Computed values

AlPdHfLi (F-43m) by vdW-DF-cx → bulk modulus B_0 125 GPa
CaMn2P2 (P-3m1), -1.5% uniaxial strain along [0001] by SevenNet-l3i5 (machine-learned potential) → softest optical mode frequency at q = 0 (negative if unstable) 132.7 1/cm
CoMn3 (Pm-3m) by AM05 (remark: doubtful) → N(E) within ~0.4 eV of E_F 1.404 states/eV per atom
Ga2Pd2Sc (P-3m1) by PBEsol → formation enthalpy -0.72 eV atom⁻¹
Be2SSe (P-4m2), uniaxially strained by -1.6% along [110] by r2SCAN0 → calculated E_gap 4.27 eV
RbMoSeO6 (P312) by OFR2 → volume 15.7 A^3/atom
Sn2Pb2SSe3 (Pmm2), ε = +1.5% along [010], all other strain components zero by BEEF-vdW → softest optical mode frequency at q = 0 (negative if unstable) -99.14 1/cm
L12 AlNi3 by HSE06 → volume 11.1 A^3/atom
CaCo2SiSn (I4mm) by BEEF-vdW → N(E) within ~0.2 eV of E_F 0.476 states/eV per atom
ScLi3As2 (P-3m1), using the Li3GdAs2 cell parameters by r2SCAN → calculated E_gap 0.25 eV
Al3Ti6CN2 (Cm) by PBEsol → bulk modulus B_0 156 GPa
Hg3Zn5S8 (P3m1) by PBEsol+D3 (remark: doubtful: it includes the strain energy of another functional's geometry) → formation enthalpy -0.61 eV atom⁻¹
zinc-blende CdSe (F-43m), +3% uniaxial strain along [110], other dimensions held by HSE06 → calculated smallest direct gap 1.352 eV, strain energy E_s 6.026 meV/atom, longitudinal stress in uniaxial tension (+) or compression (−) 2.213 GPa [observed: unstrained CdSe (zincblende, F-43m): band gap 1.68 eV (300 K, direct)]
Nb3TaSe2 (P4mm), +3% biaxial strain in (001), no Poisson relaxation by HSE06+D3(BJ) → N(E) within ~0.2 eV of E_F 0.394 states/eV per atom, strain energy E_s 39.78 meV/atom, average of the two in-plane principal stresses (tension taken as positive) 11.76 GPa
Ba6MgZnSe8 (R32) by PBEsol → volume 31.7 A^3/atom
BaP3 (C2/m), +3% biaxial strain in (100), no Poisson relaxation by r2SCAN50 → calculated E_gap 3.29 eV
Ga5N2PSbAs (Cm) by r2SCAN → volume 18.0 A^3/atom
MgSr5Se5S (Cm) by HSE06 → calculated E_gap 3.19 eV
Al2In3P4Sb (R3m), using the In3Ga2P4Sb cell parameters by PET-OMat-S (machine-learned potential) (remark: without LO-TO splitting) → highest Γ-point phonon frequency 416 1/cm
WMo2TaN2 (P4mm) by HSE06 → calculated E_gap 0.00 eV
CoB2 (P63/mmc) by PBEsol → softest optical mode frequency at q = 0 (negative if unstable) 254.6 1/cm
3R-TaS2, uniaxially strained by -2% along [0001] by HSE06+D3(BJ) → calculated E_gap 0.00 eV
HfHgLaAs3 (P21/m) by PBEsol → softest optical mode frequency at q = 0 (negative if unstable) 47.15 1/cm
Ru4TaCN4 (P3m1) by PBEsol (remark: without LO-TO splitting) → highest Γ-point phonon frequency 622 1/cm
In3GaAlAs5 (R3m), on the lattice of In3GaAlP5 by r2SCAN → mean nearest-neighbour (NN) spacing 2.457 Å, average nearest-neighbor distance at the 4-coordinate As site 2.485 Å
AlCdAsS (R3m) by PBEsol (remark: doubtful) → static relative permittivity 10.8
WB4 (P63/mmc) by r2SCAN → volume 8.3 A^3/atom
AlScIn2O6 (R-3) by LDA (remark: doubtful: it includes the strain energy of another functional's geometry) → formation enthalpy -2.64 eV atom⁻¹
InAg6Sb (P-6m2) by r2SCAN → N(E) within ~0.2 eV of E_F 0.244 states/eV per atom
NbSrO3 (R-3c) by TPSS → volume 13.3 A^3/atom [observed: NbSrO3 (Pnma): volume 13.07 Å³/atom (diffraction)]
SnGeO4 (Pmmm), uniaxially strained by +1.5% along [100] by DD-r2SCANH → calculated E_gap 3.75 eV
Zn3Cd3MgS7 (R3m) by r2SCAN → volume 22.4 A^3/atom